Simulation summary

Hg2SbBr (Pmma)
functional: r²SCAN+D4
theoretical density: 7.16 g/cm3
decomposition energy (negative if stable): 36 meV per atom

paratellurite (TeO2)
functional: r²SCAN
optical dielectric constant: 5.11
lab value: electronic permittivity 5.38 (alpha, tetragonal paratellurite, single crystal, along c, 300 K, FT-IR reflectance)

NaLi2Br3 (Cmc21)
functional: r²SCAN
mean atomic volume: 27.8 Å³ per atom

SrInGaO4 (I-4)
functional: a calculation of effective masses (r²SCAN on HSE06's structure, without spin-orbit coupling)
avg. mh*: 1.67 m_0
DOS effective mass of electrons mde: 0.37 m_0
m*e along the lightest axis: 0.36 m_0
heaviest principal electron mass: 0.39 m_0
CB to CB+1 separation ΔE at the CBM k-point: 3.65 eV
hole DOS mass: 1.82 m_0

YOBr3 (P21)
functional: an independent-particle absorption spectrum (r²SCAN+rVV10, shifted to HSE06's gap)
birefringence (λ = 589 nm): 0.889
589 nm refractive index: 2.31
calculated blueshift of the optical absorption onset from the electronic band gap: 0.29 eV

calcite-type FeBO3
functional: r²SCAN
formation energy per atom: -2.12 eV per atom

Sr2P2O7 (Pnma)
functional: r²SCAN
mean atomic volume: 14.4 Å³ per atom
lab value: volume 14.34 Å³/atom (diffraction)

1T-PtS2 (P-3m1)
functional: r²SCAN+rVV10
mean atomic volume: 18.7 Å³ per atom
lab value: volume 18.26 Å³/atom (diffraction)

Ba2PbI6 (Immm)
functional: r²SCAN+rVV10
remark: without LO-TO splitting
highest optical phonon frequency at Γ: 100 cm-1

KBrO3 (R3m)
functional: G0W0@r²SCAN (with r²SCAN's spin-orbit coupling added)
calculated Eg^dir (G0W0+SOC): 6.46 eV
calculated minimum direct gap minus fundamental gap from G0W0 with spin-orbit coupling: 0.00 eV

Sr3NbSb3O (Pnma)
functional: r²SCAN
theoretical density: 4.66 g/cm3
decomposition energy (negative if stable): 40 meV per atom
E_coh per atom: 4.22 eV per atom

BaZnOS (Cmcm)
functional: r²SCAN+rVV10
frequency of the lowest-lying optical mode: 74 cm-1
highest zone-centre vibrational frequency including the LO shift: 641 cm-1
total width of the hyperbolic bands: 302 cm-1

kesterite Na2ZnSnS4
functional: r²SCAN+rVV10
theoretical density: 3.11 g/cm3
decomposition energy (negative if stable): 48 meV per atom
E_coh per atom: 3.45 eV per atom

Re2BeAlSi2 (P4mm)
functional: r²SCAN
mean atomic volume: 12.8 Å³ per atom

NaAs3O4Cl2 (P1)
functional: HSE
calculated band gap: 3.71 eV

CaGa2SiO6 (P21)
functional: r²SCAN
DOS effective mass of electrons mde: 0.45 m_0
m*e along the lightest axis: 0.44 m_0
heaviest principal electron mass: 0.48 m_0
CB to CB+1 separation ΔE at the CBM k-point: 1.98 eV
hole DOS mass: 11.31 m_0
hole effective mass in the lightest direction: 1.97 m_0